DFT results

ordered GaSb0.25P0.75 (#215) was studied in HSE06, where its heat of formation equals -0.39 eV per atom.

double perovskite Ba2YReO6 was studied in r2SCAN, where its modulus of rigidity equals 69 GPa and its tensile modulus equals 180 GPa.

Within r2SCAN, CdGa4Sb4Se (#160) is found to have a total magnetic moment per atom of 0.00 μB per atom.

Within r²SCAN's bands fitted to HSE06's (with spin-orbit coupling), Cu2CdSiSe2S2 (C2) is found to have a SOC-included HSE06 gap of the input bands of 1.86 eV.

NaCu2Te2 (#164) was studied in r2SCAN, where its width of the transparency window above the lowest plasmon equals 0.20 eV, its spectral bandwidth of optical hyperbolicity equals 0.34 eV, its C*ab equals 13, its L* equals 47, its colour coordinate a* equals 9 and its CIE b* equals -9.

Within r2SCAN, NaCrP2S6 (P21/c) is found to have a heat of formation of -0.72 eV per atom.

Within HSE06+D3, BiNbO4 (#52) is found to have a calculated minimum direct band gap of 4.45 eV, a density of 7.51 g/cm^3 and a formation energy ΔEcp relative to the most competing phases of -39 meV per atom. As measured, BiNbO4 (P-1) has a band gap of 3.36 eV (powder, diffuse reflectance). As measured, BiNbO4 (phase not stated) has a density of 7.297 g/cm³ (from XRD lattice parameters).

Within r2SCAN, SrSc2 (#139) is found to have a maximum on-site magnetic moment of 0.52 μ_B, a magnetisation μ0M of 0.00 T, an abs((N_↑ − N_↓)/(N_↑ + N_↓)) at EF of 0.00 % and an energy of the lowest non-ferromagnetic order relative to the ferromagnetic state of -29 meV per magnetic atom.

Within r2SCAN, Sc2SO6 (#19) is found to have a modulus of rigidity of 96 GPa and a tensile modulus of 246 GPa.

Within Boltzmann equation in r²SCAN, with Zn's mass set to 112.4, Zn2HfO4 (#12) (temperature: 300, mass of: Zn, mass: 112.4) is found to have a directionally averaged κL at 300 K from the r2SCAN phonon BTE with one element's mass altered of 12.14 W/m·K, a lattice thermal conductivity along the most conductive direction at 300 K (BTE, r2SCAN, atomic mass of one element changed) of 14.66 W/m·K, a smallest principal component of the lattice thermal conductivity tensor at 300 K from the Boltzmann transport equation with r²SCAN and a modified mass for one element of 8.73 W/m·K, a ratio of maximum to minimum directional lattice thermal conductivity at 300 K from the Boltzmann transport equation with r2SCAN and an altered atomic mass for one element of 1.68, an isotopically pure average lattice thermal conductivity at 300 K (r2SCAN, BTE, one element's mass changed) of 12.38 W/m·K and an average phonon linewidth-to-frequency ratio at 300 K from the r2SCAN Boltzmann transport equation with the mass of one element modified of 2.07 %.

Within r2SCAN, ordered Mg0.25Zn0.75Se (#215) is found to have an ε∞ (r2SCAN) of 5.77.

TlPt2Se3 (#164) (temperature: 900, bands: hse06, carriers: holes, doping: 19) was studied in r²SCAN's bands fitted to HSE06's (with spin-orbit coupling), where its SOC-included HSE06 gap of the input bands equals 0.50 eV.